Benchmark for half-Heusler MgAuSn (F-43m)

Volume: calculated: TPSS 22.63 Å³/atom; SevenNet-l3i5 (machine-learned potential) 23.11 Å³/atom; r2SCAN+SOC 22.08 Å³/atom; PBE 22.99 Å³/atom; PBEsol+SOC 21.86 Å³/atom; MS0 21.83 Å³/atom; PBEsol 22.04 Å³/atom; HSE06 22.33 Å³/atom; WC 22.15 Å³/atom; r2SCAN+rVV10 21.97 Å³/atom; LDA 21.37 Å³/atom; PET-MAD-S 1.6 (machine-learned potential) 22.29 Å³/atom; PET-OMat-S (machine-learned potential) 23.1 Å³/atom; r2SCAN 22.25 Å³/atom | lab: 21.95 Å³/atom (diffraction)
Lattice constant a: calculated: PBEsol 6.416 Å; r2SCAN 6.441 Å; PBE 6.51 Å | lab: 6.41 Å (filled zinc blende type)